rock-salt lanthanum monotelluride [Fm-3m] by PBEsol -> mean atomic volume 33 Å3/atom; vs measured: volume = 32.91 Å³/atom (diffraction)
TiNbO4 [I-4m2] by PBE -> mean atomic volume 13 Å3/atom
VMo3N2 [C2/m] by PET-OMat-S (machine-learned potential) -> mean atomic volume 12 Å3/atom
Ga3P2As [P3m1] by AM05 -> mean atomic volume 21 Å3/atom
NbSi5C3Ge3 [P3m1], +3.6% isotropic strain within the (0001) plane by GFN1-xTB (tight binding) -> mean atomic volume 17 Å3/atom
HfCrN2 [P-6m2] by LDA -> mean atomic volume 10 Å3/atom
ordered Sn0.5Ge0.5 [P63/mmc] by vdW-DF-C09 -> mean atomic volume 24 Å3/atom
RbGaO2 [Fd-3m], -1% isotropic strain within the (001) plane by PET-OMat-S (machine-learned potential) -> mean atomic volume 19 Å3/atom
niobium(IV) oxide (NbO2) [I41/amd], -0.5% isotropic strain within the (001) plane by PBE+D3(BJ)-ATM -> mean atomic volume 12 Å3/atom; vs measured: unstrained NbO2 (I41/a): volume = 11.69 Å³/atom (diffraction)
rock-salt HfC [Fm-3m] by PBEsol -> mean atomic volume 12 Å3/atom
ordered Mg0.75Zn0.25Se [Pm-3m] by PBE+D3(BJ) -> mean atomic volume 20 Å3/atom
alpha-cristobalite silicon dioxide by PET-OMat-S+D3(BJ) (machine-learned potential) -> mean atomic volume 14 Å3/atom; vs measured: volume = 14.27 Å³/atom (296 K, diffraction)
InGa2P3 [I-4m2] by GFN1-xTB (tight binding) -> mean atomic volume 23 Å3/atom
LaTiO2Te [P4/mmm] by SevenNet-l3i5 (machine-learned potential) -> mean atomic volume 19 Å3/atom
InAl2As3 [C222], [010] axis strained uniaxially by +0.8% by PBEsol -> mean atomic volume 25 Å3/atom
germanium-III by MACE-MPA-0 (machine-learned potential) -> mean atomic volume 22 Å3/atom; vs measured: volume = 20.45 Å³/atom (diffraction)